At the r²SCAN level, a neutral V(Np) center in NpAl₃ (Pm3̄m) (32-atom simulation cell, Al-rich chemical potentials) (remark: doubtful: it includes the strain energy of another functional's geometry) shows a ΔE_f of 1.14 eV.
According to r2SCAN+D3(BJ), TaO₂I (Cmcm) has an E_f of -2.46 eV per atom.
According to r²SCAN, Co₂NiAl₅ (I4mm) has a mean atomic volume of 12.4 A^3/atom.
At the MACE-MPA-0 (machine-learned potential) level, Co substituting for Ni in Cu2NiAsS4 (I-42m) (1 in 4) shows a substitution energy E_sub of 0.14 eV.
According to r²SCAN, a Sn(Al) center (11-fold site) in δ-Al₃Ni₂ (1-in-18 replacement) has an a of 4.017 Å, a lattice parameter c of 4.910 Å, a ⟨d_NN⟩ (dopant site, 11-fold coordination) of 2.742 Å and a per-atom volume change ΔV/V_0 of 1.565 %.
At the MACE-MPA-0 (machine-learned potential) level, the (100) face of MnPd₂Ga (I4/mmm) (t_film = 4.0 Å) shows a surface energy σ of 1.22 J/m².
At the PET-OMat-S (machine-learned potential) level, a neutral Zn(Al) center (site 3 of 3) in Ca₂PdZn₃Al₄ (P4̄m2) (30-atom cell, μ_i = μ_i(pure element)) shows a ΔE_f of 0.19 eV.
At the HSE06 level, a neutral V(Al) center (next to 6 Al, 2 Au and 6 Pd) in Pd₅AuAl₆ (P2/m) (supercell size: 24 atoms) shows a density of electronic states g(E) within roughly 0.4 eV on either side of the Fermi level of 0.267 states/eV per atom.
According to optB88-vdW, Ge substituting for Sn (site 2 of 4) in Sn2S3Te (Pm) (1 in 8) (remark: doubtful: it includes the strain energy of another functional's geometry) has a substitution energy E_sub of 0.71 eV.
According to HSE06, NbCrS₅ (P2₁/m) has a net magnetization of 0.41 μ_B/atom.
At the r²SCAN level, the (001) face of V₈Mo₄Cr (C2/m) (t_film = 9.1 Å) shows a work function φ of 3.84 eV.
According to SG4, the (100) face of Cd₄ZnS₅ (Imm2) (t_film = 6.1 Å) has an electron affinity χ of 3.87 eV.
At the HSE06 level, a Se(Te) center (site 3 of 7) in Cd₅Hg₂Te₇ (Cm) (1-in-21 replacement) shows a theoretical max. energy gap near E_F of 0.827 eV and a theoretical HOMO-LUMO energy gap ΔE_HL of 0.827 eV.
At the HSE06 level, a Cd(Mg) center in MgLaY (I4mm) (1-in-9 replacement) shows a density of electronic states g(E) within roughly 0.4 eV on either side of the Fermi level of 0.991 states/eV per atom.
According to HSE06, the (112̄0) face of Ti₂InN MAX phase (t_film = 7.6 Å) (remark: doubtful: it includes the strain energy of another functional's geometry) has a surface energy σ of 1.85 J/m².
At the HISS level, iron monoaluminide (Pm3̄m) (remark: doubtful: the cell isn't fully relaxed) shows a density of electronic states g(E) within roughly 0.4 eV on either side of the Fermi level of 0.594 states/eV per atom, a spin polarization near E_F of -80.59 % and a maximum site-projected spin moment of 3.049 μ_B. Experimentally, it has an ordered moment of 0 μB (for Fe).
At the r²SCAN level, Mg2FeH6 (Fm-3m) shows an a of 6.345 Å. Experimentally, Mg2FeH6 (Fm-3m) has a = 6.43 Å (diffraction).
According to TM, a neutral Au(Sb) center (site 3 of 3) in Au₅Sb₃ (Pmm2) (32-atom simulation cell, Au-rich chemical potentials) (remark: doubtful: it includes the strain energy of another functional's geometry) has a ΔE_f of 0.71 eV.
At the HSE12 level, the (010) surface of Ag2Cr2SiS6 (C2/m) (5.1 Å film) (remark: not the ground state) shows a net magnetization of 0.55 μ_B/atom.
According to GGA-PBEsol, Co3Pd3Ni (R3m) has an a of 2.618 Å, a lattice parameter c of 43.91 Å, a theoretical density of 10.61 g/cc, a mean nearest-neighbour distance of 2.526 Å and a shortest interatomic contact of 2.434 Å.
According to GGA-PBEsol, Ba₂LiAgHfS₅ (P1̄) has an E_f of -1.60 eV per atom.
At the HSE06 level, a neutral Ni-on-Si antisite in HfNi4Si2 (P42/mnm) (28-atom cell) shows a density of electronic states g(E) within roughly 0.4 eV on either side of the Fermi level of 0.503 states/eV per atom.
At the GGA-PBEsol level, Cu4Zn2SnGeSe8 (C2) shows an average nearest-neighbor distance around Sn (CN = 4) of 2.573 Å and an average nearest-neighbor distance around Ge (CN = 4) of 2.442 Å.
According to AK13, GaAl₂BP₄ (P3m1) has a theoretical max. energy gap near E_F of 1.276 eV and a theoretical HOMO-LUMO energy gap ΔE_HL of 1.276 eV.
According to HSE12, the (10-10) surface of ScZr8 (P6/mmm) (7.4 Å film) (remark: doubtful: it includes the strain energy of another functional's geometry) has a surface energy σ of 2.21 J/m².
According to vdW-DF-cx, the (001) surface of PdCu2 (I4/mmm) (8.9 Å film) has a work function φ of 4.19 eV.
At the r²SCAN level, MgZn₄Se₅ (I4̄) shows an E_f of -0.96 eV per atom.
At the r²SCAN level, TiVO₃ (R3c) (remark: not the ground state) shows an E_f of -3.00 eV per atom.
At the GGA-PBEsol level, HgGeSe (P3m1) shows a mean atomic volume of 23.1 A^3/atom.
According to optB88-vdW, Zr2Co2Cu (P4/mbm) (remark: doubtful: it includes the strain energy of another functional's geometry) has an E_f of -0.28 eV per atom.
At the r2SCAN+SOC level, a Mg(Al) center in gamma′-Cu₃Al (1-in-8 replacement) (remark: doubtful: it includes the strain energy of another functional's geometry) shows a substitution energy E_sub of 0.66 eV.
According to GGA-PBEsol, a neutral V(S) center in Zr₂AgS₄ (I4₁/amd) (supercell size: 28 atoms) has a density of electronic states g(E) within roughly 0.4 eV on either side of the Fermi level of 0.409 states/eV per atom.